Calculated properties

At the HSEsol level, the (110) surface of SnS2 in I-42d (5.7 Å film) shows a calculated direct band gap of 2.846 eV. When bulk SnS2 (P-3m1) is measured, the smallest direct gap is 2.88 eV (optical measurement). According to rev-vdW-DF2, an As substitutional on S (As$_\text{S}$) (4-fold site) in a sheet of SrBiS$_2$F (dopant: As, 12.5%) (remark: doubtful) has a work function of 5.40 eV. According to DFT-r2SCAN, a neutral Cd-on-Te antisite (next to 3 Cd and 1 Zn) in CdZnTe2 in R3m (28-atom cell, from the pure elements) (remark: doubtful: it includes the strain energy of another functional's geometry) has an energy of formation of 3.36 eV. At the DFT-PBE level, TiSnTe$_4$ in Imma, no. 74 shows an E$_{form}$ of -0.37 eV/atom. At the DFT-PBEsol level, the (010) surface of PbSn3O8 in Cmmm (6.8 Å film) shows a mean nearest-neighbour (NN) spacing of 2.033 angstrom, a height difference between the highest and lowest nuclei in the film of 6.419 angstrom and a minimum interatomic distance of 1.988 angstrom. According to PBE+D3(BJ), a 2D form of TiSn$_2$S$_6$ in C2/m, no. 12 (layer count 2) has an ionisation energy of 6.37 eV. According to SevenNet-0 (machine-learned potential), ordered CsPbI$_{1.5}$Cl$_{0.5}$Br in Fmmm, no. 69 (remark: doubtful: the cell and its end members may not have kept one structure) has an alloy formation enthalpy from the P4/mmm parent compounds CsPbCl$_2$Br and CsPbI$_2$Br of 3.92 meV/atom. According to DFT-PBE, PbHfS$_3$ in Pnma, no. 62 has a lattice parameter a of 9.289 angstrom, a unit cell dimension b of 3.775 angstrom, a unit-cell parameter c of 14.17 angstrom, a mass per unit volume of 6.442 g cm⁻³, a mean nearest-neighbour (NN) spacing of 2.574 angstrom and a minimum interatomic distance of 2.507 angstrom. In the lab, PbHfS3 (Pnma) shows a = 8.988, b = 3.739, c = 13.924 Å (diffraction, on the paper's own axes) and a density of 6.84 g/cm³ (orthorhombic, X-ray density). According to DFT (LDA), the (100) face of NiSb$_2$ in Pnnm, no. 58 (slab thickness = 5.2 Å) has a work function of 4.63 eV. At the DFT-r2SCAN level, the (11-20) surface of In2PAs in R-3m (5.9 Å film) shows a near-Fermi-level density of states (DOS, window half-width ≈ 0.2 eV) of 0.700 states/eV per atom. At the DFT-r2SCAN level, a N substitutional on C (N$_\text{C}$) (next to 3 Si and 1 Sn) in GeSi$_3$C$_3$Sn in P3m1, no. 156 (dopant: N, 16.7%) shows a near-Fermi-level density of states (DOS, window half-width ≈ 0.4 eV) of 0.154 states/eV per atom. According to PET-OMat-S (machine-learned potential), a 2D form of SnPb$_3$S$_2$Se$_2$ has an alloy formation energy referenced to the corresponding Sn$_2$SSe and Pb$_2$SSe sheets of 1.926 meV/atom. At the DFT-PBE level, Pb$_3$SnSeTe$_3$ in P4/mmm, no. 123 shows a lowest optical-branch frequency at the BZ center (negative for an imaginary mode) of -45.68 cm^-1. At the DFT-r2SCAN level, a film, in (100) orientation, of MnAlGe (approximately 8 Å thick, with Cr on the outermost Mn sites) shows a near-Fermi-level density of states (DOS, window half-width ≈ 0.2 eV) of 0.510 states/eV per atom, an electron spin polarization in an energy window around E$_F$ of 7.18 % and a largest local magnetic moment (spin contribution) of 3.149 μB. According to DFT-PBE, the (11$\bar{2}$0) face of ordered Zn$_{0.5}$Hg$_{0.5}$S$_{0.5}$Te$_{0.5}$ in R3m, no. 160 (slab thickness = 8.6 Å) has a mean nearest-neighbour (NN) spacing of 2.441 angstrom, a height difference between the highest and lowest nuclei in the film of 7.067 angstrom and a minimum interatomic distance of 2.279 angstrom. At the DFT-PBE level, ordered Si$_{0.125}$Ge$_{0.875}$ in P$\bar{4}$3m, no. 215 shows a mean atomic volume of 23.3 Å³ per atom. At the HSE06@PBE level, the (001) surface of monoclinic HfO2 in P21/c (13.2 Å film) shows a calculated band gap E$_g$ of 5.55 eV. Experiment gives bulk HfO2 (P21/c) a band gap of 5.9 eV. At the DFT-PBE level, the (100) face of C54 TiSi$_2$ (slab thickness = 6.0 Å) shows a surface energy of 2.11 J/m². According to DFT (LDA), a sheet of BiSbI6 (remark: doubtful: the cell and its end members may not have kept one structure) has an alloy formation energy referenced to the corresponding BiI$_3$ and SbI$_3$ sheets of 0.272 meV/atom. According to r2SCAN+rVV10, the (10$\bar{1}$0) face of TiNbC$_2$ in R$\bar{3}$m, no. 166 (slab thickness = 4.5 Å) (remark: doubtful: it includes the strain energy of another functional's geometry) has a surface energy of 4.39 J/m². According to DFT-PBE, a Sb substitutional on Te (Sb$_\text{Te}$) in K$_2$MnTe$_2$ in Ibam, no. 72 (dopant: Sb, 25%) has a lattice parameter a of 7.441 angstrom, a unit cell dimension b of 14.40 angstrom, a unit-cell parameter c of 6.930 angstrom, an average distance from the impurity site to the 2 nearest atoms of 2.668 angstrom and a relative variation of the volume per atom of -0.728 %. According to DFT-r2SCAN, Sr$_2$Mg$_3$InAg$_2$ in I4mm, no. 107 (remark: doubtful: it includes the strain energy of another functional's geometry) has an E$_{form}$ of -0.12 eV/atom. At the LAK level, ZrPdTe$_4$ in C2/m, no. 12 shows a near-Fermi-level density of states (DOS, window half-width ≈ 0.4 eV) of 0.464 states/eV per atom. At the DFT-PBE level, a neutral Sn vacancy defect (Vac$_\text{Sn}$) in Li$_2$AgSn in Fm$\bar{3}$m, no. 225 (supercell of 32 atoms) shows an average outward movement of the atoms coordinating the defect site of -0.097 angstrom and a maximum host-atom displacement Δr$_{max}$ of 0.142 angstrom.